formula  space group  theory  remark  formation energy [eV/atom]  lab value
Nb2CoPtGe2  #26  r2SCAN  -  -0.52  -
LiCeSn2  #63  HSE06  doubtful: it includes the strain energy of another functional's geometry  -0.86  -
YLF (LiYF4)  -  WC  -  -3.91  -
Au3Ag2Zn2  #12  r2SCAN+D3(BJ)-ATM+SOC  doubtful: it includes the strain energy of another functional's geometry  -0.12  -
RuAl2  Fddd  WC  doubtful: it includes the strain energy of another functional's geometry  -0.68  -
Y2Pd5Ge2  #123  PBEsol  -  -0.88  -
Mg3Hf2ZrN6  #12  r2SCAN  -  -1.72  -
Nb2V2N5  #8  PET-MAD-S 1.6 (machine-learned potential)  -  -1.18  -
SrRhAs  P213  r2SCAN+SOC  -  -1.00  -
A15 W3Si  Pm-3n  RPA@r2SCAN  -  -0.01  -
KMnCl3  #127  BLYP  not the ground state  -1.78  KMnCl3 (phase not stated): formation enthalpy = -223.4 kcal/mol (298 K, solution calorimetry)
Ba2N  #166  r2SCAN+D3(BJ)  doubtful: it includes the strain energy of another functional's geometry  -0.66  -
NpSi  #63  PBEsol+SOC  doubtful: it includes the strain energy of another functional's geometry  -0.33  -
Ba2Sr3SnS6  #5  SOGGA  -  -1.82  -
Ag5Cu4  P31m  LDA  doubtful: it includes the strain energy of another functional's geometry  0.12  -
Cu6Al  #166  r2SCAN+D3(BJ)-ATM  doubtful: it includes the strain energy of another functional's geometry  -0.01  -
Mg2AuGaSe4  #121  HSE06  -  -0.92  -
MgAuSb  F-43m  SevenNet-l3i5 (machine-learned potential)  -  -0.44  -
RuO2  #12  r2SCAN  -  -1.10  RuO2 (P42/mnm): formation enthalpy = -305.1 kJ/mol (298 K, Kubaschewski thermochemical tables)
Pd8Ga2Ge  #71  PBEsol  -  -0.48  -
CaAlSi  #109  r2SCAN  -  -0.44  -
Ti2CuAl3  #194  r2SCAN+D3(BJ)  doubtful: it includes the strain energy of another functional's geometry  -0.45  -
Mg12Zn2In3Ga  #174  LDA  -  -0.12  -
Cu10AlZn3Ga2  Amm2  r2SCAN  doubtful: it includes the strain energy of another functional's geometry  -0.11  -